Relaxed structures from a DFT study of AlAs (F-43m) with C on 3.12% of the Al sites (6.8×10²⁰ cm⁻³); periodic array of neutral dopants, at the undoped r2SCAN lattice

They can include metastable forms, forms that only their symmetry keeps from distorting, and reference structures, such as a clean host or a free molecule. Many lattices were held, and may come from another functional.

A doped cell (31 Al, 32 As and 1 C atoms, net moment 0.8 μB), relaxed in r2SCAN on the undoped crystal's lattice:
64
Lattice="11.3574 0 0 0 11.3574 0 0 0 11.3574" pbc="T T T"
Al 5.678 0.002 -0.001
Al 8.57 2.787 0.011
Al 2.781 8.576 0.015
As 1.253 1.255 1.254
As 10.101 10.104 1.254
As 7.095 1.422 1.42
As 4.229 4.233 1.406
As 9.936 4.261 1.418
As 1.417 7.096 1.419
As 7.124 7.127 1.405
As 4.262 9.939 1.419
Al 8.572 0.015 2.782
Al 5.668 2.84 2.837
Al 11.343 2.785 2.782
Al 2.836 5.671 2.837
Al 8.517 5.688 2.835
Al 5.686 8.519 2.837
Al 0.012 8.575 2.782
Al 2.781 11.344 2.781
As 4.227 1.409 4.228
As 1.406 4.233 4.23
As 9.947 7.127 4.229
As 7.124 9.951 4.229
As 9.938 1.42 4.259
As 7.097 4.261 4.257
As 4.258 7.099 4.257
As 1.418 9.938 4.26
Al 5.676 0.003 5.677
Al 11.356 0 5.678
Al 2.836 2.839 5.668
Al 8.517 2.839 5.683
Al 5.677 5.68 5.679
Al 11.354 5.68 5.678
Al 2.837 8.519 5.685
Al 8.517 8.52 5.668
As 1.418 1.421 7.095
As 7.125 1.411 7.125
As 9.946 4.231 7.125
As 4.256 4.259 7.097
As 1.406 7.127 7.123
As 7.096 7.102 7.097
As 4.23 9.95 7.124
As 9.935 9.938 7.095
Al 5.683 2.839 8.517
Al 2.836 5.689 8.516
Al 8.517 5.673 8.516
Al 5.668 8.521 8.518
Al 2.782 0.015 8.571
Al 0.012 2.787 8.571
Al 11.342 8.574 8.572
Al 8.57 11.345 8.571
As 4.258 1.42 9.936
As 7.124 4.233 9.945
As 1.42 4.262 9.936
As 4.226 7.13 9.948
As 9.936 7.097 9.936
As 7.095 9.939 9.937
As 10.097 1.26 10.097
As 1.254 10.102 10.1
Al 2.781 2.784 11.343
Al 8.573 8.575 11.343
C 11.355 0.001 11.352
Al 5.675 5.68 11.353
Al 11.356 5.678 11.355
